DFT results

YNiSb (F-43m) (-1.6% biaxial strain in the (001) plane) was studied in SCAN, where its theoretical lowest direct bandgap equals 1.359 eV.

MgVO3 (R-3) (spins alternating (10-10) planes) was studied in r²SCAN+D3(BJ)-ATM, where its mean atomic volume equals 9.9 Å³ per atom. Experiment gives MgVO3 (Cmmm) a volume of 13.88 Å³/atom (diffraction).

zinc tin antimonide (ZnSnSb2) (I-42d) (+2.4% [110] uniaxial strain, lateral dimensions fixed) was studied in HISS, where its theoretical energy band gap equals 0.69 eV. Experiment gives unstrained ZnSnSb2 (chalcopyrite, I-42d) a band gap of 0.4 eV.

Ga2AlNP2 (P3m1) was studied in HSE06 (remark: doubtful: it includes the strain energy of another functional's geometry), where its E_form equals -0.39 eV per atom.

rock-salt hafnium mononitride (+2.4% [111] uniaxial strain) was studied in PBEsol, where its mean atomic volume equals 11.5 Å³ per atom. When unstrained HfN (Fm-3m) is measured, the volume is 11.53 Å³/atom (diffraction).

CrTi2HfN4 (R3m) was studied in MACE-MPA-0 (machine-learned potential), where its mean atomic volume equals 9.9 Å³ per atom.

Within PBEsol, Pt7Pd2 (P-62m) is found to have a bulk modulus B of 263 GPa.

Within BEEF-vdW, CdZrN2 (I41/amd) is found to have a direction-averaged hole mass m_h (harmonic mean) of 0.613 m₀, an arithmetic mean of the Voigt and Reuss shear moduli of 77.59 GPa, a Hill-averaged Young's modulus of 200.4 GPa, a c11 of 285.1 GPa and a c12 of 153.3 GPa.